First-principles data

| compound | space group | system | method | remark | result | measured |
|---|---|---|---|---|---|---|
| GaNbO₄ | P2/c | - | PET-OMAD-S (machine-learned potential) | - | B_0 196 GPa | - |
| TaS2 | R-3m | -1.6% biaxial strain in the (0001) plane | rVV10 | without LO-TO splitting | ω_max(Γ) 366 1/cm | unstrained TaS2 (2H, P63/mmc): highest zone-centre phonon = 400 cm⁻¹ (Raman spectroscopy) |